Simulation summary

crystal, space group, case, functional, cell volume per atom [A^3/atom], expt.
Cs2AgAuTiS4, #21, under an applied pressure of 1.5 GPa, r2SCAN+SOC, 27, -
Li2HfP2, P-3m1, -, HSE06, 17, -
KNbO3 (potassium niobate), #38, -, MACE-MPA-0 (machine-learned potential), 14, volume 12.94 Å³/atom (diffraction)
Ti2BN, Cmcm, -, r²SCAN, 10, -
BeCd3Te2Se2, #35, -, MACE-MPA-0+D3(BJ) (machine-learned potential), 28, -
ordered Ba0.75Sr0.25O, #221, -, SevenNet-l3i5 (machine-learned potential), 21, -
MgCdZnTe3, #44, -, r2SCAN+SOC, 32, -
ordered Mg0.5Hg0.5Te, #31, under an applied pressure of 2 GPa, GGA-PBEsol, 32, -
Y2Rh3Si, R-3m, -, optB88-vdW, 18, -
PdPtAuCu2, Cm, at 5 GPa, HSE06, 14, -
ordered Sr0.5Ca0.5PbTe0.5S1.5, #6, -, GGA-PBEsol, 27, -
rock-salt MgSe, Fm-3m, -1% uniaxial strain along [111], LDA, 20, -
ordered In0.6Ga0.2Al0.2N, #160, -, PET-MAD-S 1.6 (machine-learned potential), 14, -
AgF (silver fluoride), #194, under biaxial strain of -2.4% in the (0001) plane, GGA-PBEsol, 13, unstrained AgF (Fm-3m): volume 14.89 Å³/atom (diffraction)
V3Te4, #176, -, HSE06, 23, V3Te4 (C2/m): volume 22.29 Å³/atom (diffraction)
HgSnSe, #67, under an applied pressure of 4.5 GPa, r²SCAN, 25, -